crystal, symmetry, functional, result, experimental value
Sr3PdSb2, Pnma, HSE06, computed minimum direct band gap 0.67 eV; computed fundamental gap including spin–orbit effects 0.60 eV, -
gallium iodate, P63, HSE06, computed minimum direct band gap 4.96 eV; computed fundamental gap including spin–orbit effects 4.84 eV, "band gap = 3.94 eV (powder, optical measurement)"
BaLu2O4, Pnma, HSE06, computed minimum direct band gap 4.71 eV; D_calc 8.78 g cm⁻³; E_compound − E_competing phases 0 meV atom⁻¹, -
Ca2LaTaO6, Pc, HSE06, computed minimum direct band gap 5.96 eV; D_calc 6.04 g cm⁻³; E_compound − E_competing phases -10 meV atom⁻¹, -
ScAlN2, Pna21, HSE06, computed minimum direct band gap 4.32 eV; D_calc 3.44 g cm⁻³; E_compound − E_competing phases 176 meV atom⁻¹, -
thallium(I) chromate, Pnma, HSE06, computed minimum direct band gap 3.35 eV, -
Na2HgSe2, I4/mmm, HSE06, computed minimum direct band gap 2.36 eV, -
Cd5OS4, I-4, r2SCAN, computed minimum direct band gap 1.11 eV, -
CuC2H4SI, P-1, HSE06, computed minimum direct band gap 3.88 eV, -
cesium hexanitrocobaltate(III), Fm-3, HSE06, computed minimum direct band gap 4.57 eV; computed fundamental gap including spin–orbit effects 4.54 eV, -
MgCd3Te4, Amm2, HSE06, computed minimum direct band gap 1.91 eV, -
scandium zirconate, R-3, HSE06, computed minimum direct band gap 5.89 eV, -